DFT results

1. Li4ZnN2 (space group R-3m, #166): r2SCAN meta-GGA mean atomic volume 10.2 A^3/atom
2. C49 hafnium digermanide, uniaxial strain ∥ [001]: +2%: MACE-MPA-0 (machine-learned potential) mean atomic volume 18.0 A^3/atom; vs experimental value: unstrained HfGe2 (Cmcm): volume 18.03 Å³/atom (diffraction)
3. CaZn2SSe2 (space group I-4m2, #119): PBEsol+D3 mean atomic volume 24.5 A^3/atom
4. Cd6HgSe3Te4 (space group R3m): r2SCAN meta-GGA mean atomic volume 32.5 A^3/atom
5. CaYAu2Li2 (space group Cm): DFT (PBEsol) mean atomic volume 20.6 A^3/atom
6. L21 CrCo2Al, ε_biax = +1% in the (001) plane: r2SCAN meta-GGA mean atomic volume 11.5 A^3/atom
7. La3SbBiAs (space group C2/c, #15), external pressure of 1.5 GPa: HSE06 hybrid DFT mean atomic volume 32.7 A^3/atom
8. Ba2OsO6 (space group P-3m1, #164): optB86b-vdW mean atomic volume 14.1 A^3/atom
9. CsH2I (space group Pmmn, #59), ε_biax = +2.4% in the (001) plane: DFT-LDA mean atomic volume 28.3 A^3/atom
10. AuGaSe2 (space group I-42d, #122): DFT-LDA mean atomic volume 23.6 A^3/atom
11. Hg4Se3S (space group Amm2, #38), external pressure of 4 GPa: vdW-DF-cx mean atomic volume 27.9 A^3/atom
12. GaBNP (space group Pmc21, #26): r2SCAN meta-GGA mean atomic volume 11.8 A^3/atom
13. NaLiPd3O4 (space group Imm2, #44): HSE06 hybrid DFT mean atomic volume 12.0 A^3/atom
14. La3LuO6 (space group P3m1, #156), uniaxial strain ∥ [0001]: +2.4%: PET-OMat-S (machine-learned potential) mean atomic volume 15.8 A^3/atom
15. NiRh5 (space group P-6m2, #187): PET-OMat-S (machine-learned potential) mean atomic volume 13.7 A^3/atom
16. B3 strontium telluride: DFT (PBEsol) mean atomic volume 49.9 A^3/atom
17. Mg4ZnSe5 (space group R3m), +1.5% uniaxial strain along [1-100]: SevenNet-l3i5 (machine-learned potential) mean atomic volume 26.5 A^3/atom
18. Cs2PdF6 (space group P-3m1, #164): DFT-LDA mean atomic volume 15.9 A^3/atom; vs experimental value: Cs2PdF6 (Fm-3m): volume 20.25 Å³/atom (diffraction)
19. CdHg3Te4 (space group I-42m, #121): Stillinger-Weber (force field) mean atomic volume 33.8 A^3/atom
20. CsZnScF6 (space group P312): DFT-LDA mean atomic volume 17.5 A^3/atom
21. Rb2CN2 (space group C2/m): MS0 mean atomic volume 21.0 A^3/atom
22. Ti2N (space group P63/mmc): r2SCAN meta-GGA mean atomic volume 12.5 A^3/atom; vs experimental value: Ti2N (I41/amd): volume 12.58 Å³/atom (diffraction)
23. Li3AlGa2O6 (space group P-31m, #162): r2SCAN meta-GGA mean atomic volume 8.7 A^3/atom
24. strontium carbonate (space group C2/m, #12): HSE06 hybrid DFT mean atomic volume 13.6 A^3/atom; vs experimental value: SrCO3 (Pnma): volume 12.84 Å³/atom (diffraction)
25. In4Ga2N5As (space group P3m1): PET-OMat-S (machine-learned potential) mean atomic volume 16.3 A^3/atom
26. MgSiSb2 (space group Cm, #8): DFT-LDA mean atomic volume 29.7 A^3/atom
27. tungsten (space group Pm-3n, #223), ε_biax = -1.2% in the (110) plane: DFT-LDA mean atomic volume 15.4 A^3/atom; vs experimental value: unstrained W (Pm-3n): volume 16.42 Å³/atom (diffraction)
28. Ta2CrRh9 (space group P-3m1, #164): r2SCAN+rVV10 mean atomic volume 14.0 A^3/atom
29. Cd4ZnS3Se2 (space group Imm2, #44): DFT (PBEsol) mean atomic volume 24.7 A^3/atom
30. Rh2ZnMg (space group P4/mmm, #123): AM05 mean atomic volume 13.9 A^3/atom
31. InGaAl2Sb4 (space group P-4m2, #115), external pressure of 2 GPa: r2SCAN meta-GGA mean atomic volume 29.6 A^3/atom
32. LaGa (space group P21/m): DFT (PBEsol) mean atomic volume 26.5 A^3/atom